rock-salt MgS (Fm-3m), +2% biaxial strain in the (001) plane / PBEsol / cell volume per atom: 17.9 Å³/atom [experiment: unstrained MgS (Fm-3m): volume = 17.61 Å³/atom (diffraction)]